Calculated properties

BaAs2O6 (space group P-31m)
functional: DFT-HSE06
theoretical bandgap: 5.5 eV

cesium manganese oxide (Cs2MnO2) (space group I4/mmm, #139), transition: Néel
functional: r2SCAN+rVV10 fit to orders, Monte Carlo
Néel temperature TN from a fit to the energies of magnetic orderings: 114 K

scandium chromium fluoride (ScCrF5) (space group C2/c, #15)
functional: r2SCAN+rVV10
density: 3.23 g/cm³
decomposition energy (negative if stable): 55 meV per atom
cohesive energy: 5.36 eV atom⁻¹

lithium copper manganese selenide (LiCuMnSe2) (space group Fdd2, #43)
functional: DFT-r2SCAN
maximum altermagnetic splitting ΔE_max: 0.33 eV
mean altermagnetic spin-splitting energy ⟨ΔE⟩: 0.074 eV
E(lowest non-altermagnetic order) − E(lowest altermagnetic order): 43.7 meV per magnetic atom

cesium sodium silver telluride (CsNaAg2Te2) (space group P-3m1, #164)
functional: r2SCAN+rVV10
E_form: -0.7 eV atom⁻¹

silver(II) oxide (space group P4_2/mmc, #131)
functional: DFT-r2SCAN
net spin moment: 0.0 μB per atom

intermetallic Li2ScCu2Al (space group Amm2, #38), nonmagnetic calculation
functional: DFT-PBE
cell volume per atom: 16 Å^3/atom

Bi2FeO2F4 (space group Cmce, #64)
functional: r2SCAN+U
density: 8.07 g/cm³
decomposition energy (negative if stable): 25 meV per atom

francium fluoride (space group Pm-3m, #221)
functional: r2SCAN+U
cell volume per atom: 26 Å^3/atom

intermetallic MnCu2Zn (space group Fm-3m, #225)
functional: DFT-r2SCAN
theoretical bandgap: 0.0 eV

Ruddlesden–Popper Cs2PbI2Cl2
functional: DFT-HSE06
cell volume per atom: 45 Å^3/atom

RbCaCl3 (space group Pm-3m)
functional: DFT-r2SCAN
theoretical Eg (direct): 6.01 eV

c-hafnium(IV) nitride
functional: DFT-HSE06
theoretical bandgap: 1.9 eV
experimental value: band gap = 1.8 eV (at an unstated temperature, by x-ray absorption and emission)

CsSbBr6 (space group F-43m, #216)
functional: r2SCAN+rVV10
density: 4.01 g/cm³
decomposition energy (negative if stable): 33 meV per atom
cohesive energy: 2.46 eV atom⁻¹

nickel metavanadate (space group P4_2/mnm, #136)
functional: r2SCAN+U
cell volume per atom: 10 Å^3/atom
experimental value: NiV2O6 (P-1): volume = 10.88 Å³/atom (diffraction)

CaNi2Si2 (space group I4/mmm)
functional: DFT-PBE
net spin moment: 0.0 μB per atom

AuPS4 (space group C2/c, #15)
functional: DFT-r2SCAN
E_form: -0.2 eV atom⁻¹

beryllium germanide (Be2Ge) (space group Fm-3m, #225)
functional: DFT-PBE
net spin moment: 0.0 μB per atom

AsS3 (space group P6, #168)
functional: vdW-DF-cx
net spin moment: 0.0 μB per atom

rubidium scandium sulfide (RbScS2) (space group R-3m, #166)
functional: G0W0@r2SCAN
theoretical smallest vertical QP gap minus fundamental QP gap (G₀W₀ without e–h interaction): 0.92 eV

cesium nickel iron oxide (Cs2NiFeO4) (space group I-4, #82)
functional: r2SCAN+U
cell volume per atom: 18 Å^3/atom

nickel copper phosphide (Ni5CuP) (space group P4/mmm, #123)
functional: DFT-PBE
E_form: -0.2 eV atom⁻¹

lithium manganese nitride (LiMn2N2) (space group R-3m, #166)
functional: DFT-r2SCAN
net spin moment: 1.0 μB per atom

Y2CF2 (space group P-3m1)
functional: DFT-r2SCAN
E_form: -2.7 eV atom⁻¹